| Crystal | Symmetry | Case | Method | Remark | Result | experiment |
|---|---|---|---|---|---|---|
| monoclinic In<sub>4</sub>HgTe<sub>3</sub> | P2/c | - | MS-PBEl | - | density of states N(E) averaged over approximately E<sub>F</sub> ± 0.4 eV 0.373 states/eV per atom | - |
| Hf<sub>3</sub>PtS<sub>8</sub> | - | neutral vacancy on the hafnium sublattice (site 1 of 2) in a sheet, periodic cell with 36 atoms | DFT (r2SCAN) | - | ionization potential (IP) 5.96 eV | - |
| ErCu2In | Fm-3m | Ge substituting for In, 1 in 8 | PET-OMat-S (machine-learned potential) | - | substitution energy 0.04 eV | - |
| Sn3SiGe4 | Amm2 | neutral Ge vacancy (site 3 of 3), 32-atom cell | vdW-DF3-opt1 | - | density of states N(E) averaged over approximately E<sub>F</sub> ± 0.4 eV 0.246 states/eV per atom | - |
| hexagonal LaAu<sub>2</sub>In | P6<sub>3</sub>/mmc | - | DFT (r2SCAN) | - | volume 23.9 A^3/atom | - |
| calciotantite (CaTa<sub>4</sub>O<sub>11</sub>) | - | vanadium dopant on a tantalum site (site 2 of 2), 1 in every 8 substituted | r2SCAN0 | - | calculated max. energy gap near E<sub>F</sub> 4.723 eV; calculated HOMO-LUMO gap 4.723 eV | undoped CaTa4O11 (P6322): band gap 4.4 eV (powder) |
| tetragonal Sc<sub>4</sub>ZrPd<sub>5</sub> | P4/mmm | magnesium dopant on a scandium site (site 2 of 2), with 5% magnesium | r2SCAN+SOC | - | density of states N(E) averaged over approximately E<sub>F</sub> ± 0.4 eV 0.734 states/eV per atom | - |
| orthorhombic LiCuIn<sub>4</sub>AsPS<sub>4</sub> | Pmn2<sub>1</sub> | - | PBEsol+D3 | doubtful: it includes the strain energy of another functional's geometry | ΔH<sub>f</sub> -0.59 eV/atom | - |
| χ-WCo<sub>3</sub> | - | titanium dopant on a tungsten site, 1 in every 6 substituted | r2SCAN+rVV10 | - | density of states N(E) averaged over approximately E<sub>F</sub> ± 0.4 eV 0.571 states/eV per atom; spin polarization near the Fermi level -10.09 %; total spin magnetic moment of the cell 8.181 μB; maximum site-projected spin moment 0.691 μB | - |
| cubic MgZrIrAl | F-43m | (110) surface plane, 11.3 Å thin film | DFT-PBEsol | - | calculated E<sub>g</sub> 0.00 eV | - |
| Bi<sub>2</sub>Sb<sub>2</sub>S<sub>3</sub>Te<sub>3</sub> | - | 2D sheet | r2SCAN+rVV10 | - | ionization potential (IP) 5.22 eV | - |
| MgCo2BiO6 | R3 | neutral Co vacancy (site 1 of 2), 40-atom cell | MS-PBEl | - | density of states N(E) averaged over approximately E<sub>F</sub> ± 0.4 eV 0.157 states/eV per atom | - |
| monoclinic Ca<sub>3</sub>Ir<sub>2</sub>Ge<sub>4</sub> | C2/m | iron dopant on an iridium site, 1 in every 8 substituted | hybrid DFT (HSE06) | - | density of states N(E) averaged over approximately E<sub>F</sub> ± 0.4 eV 0.328 states/eV per atom; spin polarization near the Fermi level 1.10 % | - |
| rhombohedral Sc<sub>4</sub>Pd<sub>2</sub>CuIn | R-3m | neutral scandium on the copper site, 32-atom host supercell, chemical potentials taken from the elemental phases | hybrid DFT (HSE06) | doubtful: it includes the strain energy of another functional's geometry | ΔE<sub>f</sub> 1.80 eV | - |
| tetragonal Na<sub>3</sub>BrI<sub>2</sub> | I4/mmm | (110) surface plane, 9.4 Å thin film | r2SCAN-L | doubtful: it includes the strain energy of another functional's geometry | specific surface energy 0.12 J m-2 | - |
| tetragonal TiIrGa<sub>5</sub> | P4/mmm | lithium dopant on a gallium site (11-fold site), 1 in every 20 substituted | DFT (r2SCAN) | doubtful: the cells may differ in a second way, such as a distortion that only some of them made, so their differences needn't come from the stated change | cell parameter along the c axis 6.284 Å | - |
| double perovskite MgLa<sub>2</sub>PtO<sub>6</sub> | - | (010) surface plane, 11.3 Å thin film | DFT (LDA) | doubtful: it includes the strain energy of another functional's geometry | specific surface energy 1.73 J m-2 | - |
| orthorhombic HfZrGe<sub>2</sub> | Pmc2<sub>1</sub> | (010) surface plane, 16.0 Å thin film | DFT-PBEsol | - | density of states N(E) averaged over approximately E<sub>F</sub> ± 0.2 eV 0.637 states/eV per atom | - |
| tetragonal CaAgAl<sub>6</sub> | P4/mmm | lead dopant on an aluminum site (4-fold site), 1 in every 24 substituted | DFT (LDA) | doubtful: it includes the strain energy of another functional's geometry | substitution energy 0.85 eV | - |
| ilmenite-type magnesium metasilicate | - | indium dopant on a silicon site, 1 in every 8 substituted | WC | doubtful: it includes the strain energy of another functional's geometry | substitution energy 6.75 eV | - |
| monoclinic Fe<sub>8</sub>Al<sub>2</sub>Si | C2/m | (100) surface plane, 10.0 Å thin film | DFT (r2SCAN) | - | net magnetic moment μ 1.76 μB/atom | - |
| tetragonal Hf<sub>5</sub>Te<sub>4</sub> | I4/m | - | hybrid DFT (HSE06) | - | density of states N(E) averaged over approximately E<sub>F</sub> ± 0.4 eV 0.434 states/eV per atom | - |
| rhombohedral Mg<sub>2</sub>ScTaO<sub>6</sub> | R3 | titanium dopant on a scandium site, 1 in every 4 substituted | mBEEF | doubtful: it includes the strain energy of another functional's geometry | substitution energy 2.39 eV | - |
| tetragonal Mg<sub>3</sub>Y<sub>2</sub> | P4/mmm | (110) surface plane, 5.3 Å thin film | r2SCAN+D3(BJ)-ATM | - | density of states N(E) averaged over approximately E<sub>F</sub> ± 0.2 eV 0.873 states/eV per atom | - |